GW (G₀W₀@PBE) predicts that ε-FeSi (P213) (+1% biaxial strain in the (111) plane) (remark: doubtful: the step to a band edge, which was taken from another method's bands, may not hold here) has a computed bandgap of 0.17 eV. When unstrained FeSi (cubic B20, P213) is measured, the band gap is 0.07 eV (single crystal, infrared reflectivity).
PBEsol predicts that GaAlB2Sb4 (Pmm2) has an a of 3.668 Å, a cell length b of 5.249 Å, a lattice constant c of 9.590 Å, a calculated density of 5.444 g cm⁻³ and an average distance from each atom to its closest neighbor of 2.484 Å.